First-principles data

At the DFT-LDA level, cubic CoTiP (F-43m) shows a volume of 12.8 Å³/atom.

At the MACE-MPA-0 (machine-learned potential) level, trigonal Sn2Pb7 (P-31m) shows a volume of 30.7 Å³/atom.

According to r2SCAN meta-GGA, orthorhombic iron monoaluminide (Pnma) (remark: doubtful) has a volume of 12.8 Å³/atom. When FeAl (Pm-3m) is measured, the volume is 12.32 Å³/atom (diffraction).

At the PET-OMat-S (machine-learned potential) level, orthorhombic FeCe2Ge4 (Amm2) shows a volume of 20.3 Å³/atom.

According to DFT (PBEsol), rhombohedral Pb3Si13 (R3m) has a volume of 23.1 Å³/atom.

According to PET-OMat-S (machine-learned potential), tetragonal Ag2NaGeSi (I4mm) has a volume of 20.5 Å³/atom.

According to rev-vdW-DF2, trigonal W2V2S7Te (P3m1) has a volume of 18.4 Å³/atom.

According to r2SCAN meta-GGA, tetragonal Au6LaSi2 (P4/mmm) (+1.6% isotropic strain within the (001) plane) has a volume of 18.9 Å³/atom.

At the r2SCAN meta-GGA level, trigonal Sn3In3Cu4 (P3m1) shows a volume of 20.1 Å³/atom.

At the PBEsol+SOC level, monoclinic URbO3Cl (P2_1/m) (+2% axial strain in the [100] direction) shows a volume of 20.9 Å³/atom. In experiments on unstrained URbO3Cl (P21/m), the volume is 20.88 Å³/atom (296 K, diffraction).

At the MACE-MPA-0 (machine-learned potential) level, CaNiF6 (R-3) (+1.2% biaxial strain in the (11-20) plane) shows a volume of 15.1 Å³/atom.

At the r2SCAN+D3(BJ) level, β-krypton difluoride shows a volume of 19.8 Å³/atom.

According to MACE-MPA-0 (machine-learned potential), orthorhombic Ru3Pt3Hf2 (Pmmm) has a volume of 15.8 Å³/atom.

According to SCAN+rVV10, BiNb2Te3 (P-3m1) has a volume of 24.7 Å³/atom.

At the MACE-MPA-0 (machine-learned potential) level, tetragonal IrFeHf2 (P4/mmm) shows a volume of 16.6 Å³/atom.

At the DFT (PBEsol) level, RbLaSe2 (R-3m) shows a volume of 33.0 Å³/atom. As measured, it has a volume of 33.60 Å³/atom (153 K, diffraction).

According to MACE-MPA-0 (machine-learned potential), orthorhombic Pt3Rb2S4 (Fmmm) (-3% isotropic strain within the (001) plane) (remark: doubtful: it relaxed to a cell whose proportions differ from the given one's by over 8%) has a volume of 25.6 Å³/atom. As measured, unstrained Pt3Rb2S4 (Fmmm) has a volume of 25.59 Å³/atom (diffraction).

According to r2SCAN+D3(BJ), monoclinic W4S4Te3Se (Cm) (-2.4% axial strain in the [010] direction) has a volume of 20.6 Å³/atom.

According to rev-vdW-DF2, Pb2SeTe (Cm) has a volume of 31.6 Å³/atom.

According to rev-vdW-DF2, tetragonal TiNi5S2 (I4/mmm) has a volume of 13.7 Å³/atom.

According to r2SCAN meta-GGA, tetragonal Pb4MgSSe4 (I4/m) (under 1.5 GPa) has a volume of 26.6 Å³/atom.

At the r2SCAN meta-GGA level, cubic GaLa (Pm-3m) shows a volume of 26.8 Å³/atom.

At the HSE06 hybrid DFT level, monoclinic Mg2Ge2PSb3 (C2) shows a volume of 28.7 Å³/atom.

At the r2SCAN meta-GGA level, trigonal Si2Ge3C (P3m1) shows a volume of 18.1 Å³/atom.